KBiTe2 (R-3m, No. 166) was studied in r2SCAN, where its density equals 5.61 g/cc and its E_coh equals 2.65 eV per atom. Ti2NbRe (Fm-3m, No. 225) was studied in a learned potential, on a structure that the potential relaxed and DFT didn't, where its volume after relaxation with a machine-learning interatomic potential instead of DFT equals 16.01 A^3/atom, its energy of formation ΔE_f from a machine-learned interatomic potential at the geometry optimized with that potential rather than DFT equals -0.096 eV per atom and its machine-learned force field energy above the hull of competing phases (MLFF-optimised geometry, not optimised by DFT) equals 121 meV/atom. BaMg2P2 (P-3m1, No. 164) was studied in r²SCAN+rVV10, where its ΔE_f equals -1.13 eV per atom. LuYCu4 (Imm2, No. 44) was studied in r2SCAN, where its mean atomic volume equals 17.1 A^3/atom. Within HSE06+D3, Pb2HfO6 (Pbcn, No. 60) is found to have a theoretical direct gap E_g^dir of 2.36 eV, a density of 9.93 g/cc and an energy above the lowest-energy combination of other phases of 20 meV/atom. A (1 1 2)-oriented surface of LaNi2B2 (I4/mmm, No. 139) (spin polarization neglected) was studied in r2SCAN, where its WF equals 3.46 eV. BaGa2SiTe6 (I222, No. 23) was studied in r²SCAN+rVV10, where its mean atomic volume equals 35.1 A^3/atom. TlCaF3 (R3c) was studied in r2SCAN, where its total magnetic moment per atom equals 0.00 μB per atom. Within r2SCAN, thorium oxyselenide (ThOSe) (P4/nmm, No. 129) is found to have a ΔE_f of -3.23 eV per atom. Within r2SCAN, niobium dioxide (NbO2) (I41/a, No. 88) is found to have a total magnetic moment per atom of 0.00 μB per atom. Within HSE (25% exact exchange in Si, 33% in Ge) defect energies with mass action, gallium-doped Si–25% Ge alloy grown at 900 °C with a dopant concentration of 10^19.5 cm⁻³ is found to have a base-10 logarithm of the hole concentration per cm³ of 19.50 and a dopant chemical potential relative to saturation of -0.198 eV. A (0001)-oriented surface of PbBiTcO7 (P-3, No. 147) was studied in band alignment in G0W0 (on r²SCAN's bands), where its E_vac − E_VBM at the G0W0 level equals 8.78 eV and its depth of the G0W0 conduction band minimum below the vacuum level at the most stable surface equals 5.22 eV. scandium aluminate (ScAlO3) (P63/mmc, No. 194) was studied in r²SCAN+rVV10, where its mean atomic volume equals 10.3 A^3/atom. Experiment gives ScAlO3 (Pnma) a volume of 9.30 Å³/atom (diffraction). FeNiSi (Pnma, No. 62) (spin polarization neglected) was studied in r2SCAN, where its density equals 7.51 g/cc, its E_coh equals 4.85 eV per atom and its density of states at the Fermi energy equals 0.815 per eV per atom. chromium(III) oxychloride (CrOCl) (Pmmn, No. 59) (element: Cr) was studied in r²SCAN+U+V (U and V by linear response), where its maximum local magnetic moment (r2SCAN+U+V) equals 2.52 μB. LiVO2(OH)2 (Fdd2, No. 43) was studied in r2SCAN, where its total magnetic moment per atom equals 0.00 μB per atom.